First-principles data

- monoclinic Sc6PAs5 (space group C2/m): PET-OMat-S (machine-learned potential) V/N 20 Å³ per atom
- HfTa4Sb4 (space group I4/m): PBEsol V/N 21 Å³ per atom
- La3Pt4Ge2 (space group C2/m): r2SCAN V/N 23 Å³ per atom
- trigonal intermetallic Pd2AuCuSn4 (space group P-3m1): PET-MAD-S 1.6 (machine-learned potential) V/N 20 Å³ per atom
- MoRu3Ni2 (space group Amm2): PBEsol V/N 13 Å³ per atom
- monoclinic actinium lanthanum thallium selenide AcLaTl2Se4 (space group P2/m): SevenNet-l3i5 (machine-learned potential) V/N 34 Å³ per atom
- orthorhombic ordered Sc2Te0.75Se0.25 (space group Amm2): PBEsol V/N 21 Å³ per atom
- monoclinic intermetallic Mg2Pd2In3 (space group C2/m): r2SCAN V/N 20 Å³ per atom
- orthorhombic ruthenium cobalt silicide RuCo4Si5 (space group Cmmm): PET-OMat-S (machine-learned potential) V/N 11 Å³ per atom
- In3Ga2As4Sb (space group R3m): r2SCAN V/N 27 Å³ per atom
- monoclinic In4AlAsSb4 (space group Cm): r2SCAN V/N 33 Å³ per atom
- orthorhombic intermetallic RuBi2 (space group Pnnm): HISS V/N 23 Å³ per atom
- Ba2CuGe2O7 (space group P-421m): PBEsol V/N 16 Å³ per atom
- orthorhombic intermetallic CaIrIn4 (space group Pmma): PET-MAD-S 1.6 (machine-learned potential) V/N 23 Å³ per atom
- triclinic Ag2Si4BiAs5 (space group P1): r2SCAN V/N 24 Å³ per atom
- monoclinic intermetallic NiRh7Pd2 (space group C2): MACE-MPA-0 (machine-learned potential) V/N 14 Å³ per atom
- YAlNb2O8 (space group C2): SevenNet-0 (machine-learned potential) V/N 11 Å³ per atom
- Cs2BaCd2S4 (space group C2/m): HSE06 V/N 33 Å³ per atom
- Hf4Co2Ni2SiGe7 (space group Cm): PBEsol V/N 15 Å³ per atom
- MgGa2GeO6 (space group C2/c): HSE06 V/N 12 Å³ per atom
- tetragonal LaIrRhSnP (space group P4/nmm): r2SCAN V/N 19 Å³ per atom
- half-Heusler LiMgBi (space group F-43m): PBEsol V/N 26 Å³ per atom
- monoclinic HfSeTe (space group Cm): rVV10 V/N 29 Å³ per atom
- ZrSn3Se8 (space group P2/m): r2SCAN+D3(BJ) V/N 26 Å³ per atom
- La4PtPd3 (space group Pmm2): PBEsol V/N 24 Å³ per atom
- orthorhombic zirconium platinum germanide ZrPtGe (space group Pnma): PBEsol V/N 17 Å³ per atom [measured: volume = 16.91 Å³/atom (295 K, diffraction)]
- tetragonal strontium ruthenium cobalt silicide Sr2RuCoSi2 (space group P-4m2): PBEsol V/N 23 Å³ per atom
- tetragonal intermetallic FeRuCo4Ga8 (space group P4/mmm): PBEsol V/N 13 Å³ per atom
- monoclinic cadmium tin oxide CdSnO2 (space group P2_1/m): PET-OMAD-S (machine-learned potential) V/N 16 Å³ per atom
- monoclinic Pb4S2SeTe (space group C2/m): PET-OMat-S (machine-learned potential) V/N 30 Å³ per atom
- La2GdAl3F18 (space group Immm): SevenNet-0 (machine-learned potential) V/N 18 Å³ per atom
- tetragonal calcium strontium iron oxide Ca2SrFeO6 (space group I4/m): r2SCAN (remark: doubtful) V/N 13 Å³ per atom